Computed values

Ba5Se2I6 (space group C2/m)
functional: hybrid DFT (HSE06)
calculated E_gap: 2.95 eV

URuGa (space group P-62m), +2.25% uniaxial strain along [0001]
functional: DFT (PBEsol)
magnetic moment: 0.50 Bohr magnetons per atom

Ni5CuGa4 (space group P4/mmm), (001)-plane biaxial strain: -2.4%
functional: DFT (PBEsol)
remark: doubtful
strain energy Es: 3.121 meV atom⁻¹

Cd3Hg2Zn3S8 (space group P3m1)
functional: DFT (r2SCAN)
average electron effective mass: 0.14 m_e

IrCo2NiGa4 (space group R-3m)
functional: DFT (PBEsol)
enthalpy of formation: -0.35 eV/atom

MgMn2HfO6 (space group R3)
functional: MACE-MPA-0 (machine-learned potential)
bulk modulus: 146 GPa

HfCrN (space group P4/nmm)
functional: r2SCAN+rVV10
D(E) averaged from about 0.2 eV below to about 0.2 eV above EF: 0.489 states/eV per atom

C4H2N4S4 (space group C2/c), pressurized to 3 GPa
functional: r2SCAN+D3(BJ)
volume per atom: 12.4 Å³ per atom
observed: C4H2N4S4 (C2/c) at ambient pressure: volume 15.05 Å³/atom (291 K, diffraction)